When orthorhombic GaAlSe2 (Pnma) (lattice parameters set to GaAlTe2 values) is calculated with DD-r2SCANH (remark: doubtful: a control may not isolate what it is meant to, or may not be quite as described), the computed band gap is 2.67 eV.

When InGa2P2Sb (Imm2) is calculated with PET-OMAD-S (machine-learned potential), the elastic Debye temperature is 276.9 K.

When L12 TaIr3 (Pm-3m) (at 6 GPa) is calculated with rMS-RPBEl, the volume is 14.4 Å³/atom. When TaIr3 (Pm-3m) at ambient pressure is measured, the volume is 14.70 Å³/atom (diffraction).

We ran PBEsol on BaNiSe3 (P63/mmc) (remark: doubtful) and found that its lattice constant a is 6.563 Å.

When monoclinic MgSbO2F (P21/m) (under uniaxial strain of +2% in the [001] direction) is calculated with rVV10, the volume is 14.0 Å³/atom.

When tetragonal InGaAl2N4 (P-42m) ((110)-plane biaxial strain: +2.4%, cell clamped out of plane) is calculated with MN15, the computed smallest direct gap is 4.387 eV.

We ran HSE06 on hexagonal SrMgAl4 (P6/mmm) (under uniaxial strain of -2% in the [11-20] direction) and found that its density of states within about 0.2 eV of the Fermi level is 0.409 states/eV per atom.

When Cs3CuF6 (P-1) (at 4 GPa) is calculated with LDA+U, the magnetic moment is 0.20 μB/atom.